Calculated properties

[HSE06] Sc10Sb5As3Se2 (space group Pm): energy of formation = -1.40 eV per atom
[GGA-PBEsol] V2AlC (space group R3m): energy of formation = -0.57 eV per atom [experiment: V2AlC (P63/mmc): formation enthalpy = -188.3 kJ/mol (298 K, from measured equilibrium temperature)]
[GGA-PBEsol] Y3NiIn5 (space group P-62m): energy of formation = -0.55 eV per atom
[HSE06] CaCuBi (space group P63mc) (remark: doubtful: it includes the strain energy of another functional's geometry): energy of formation = -0.60 eV per atom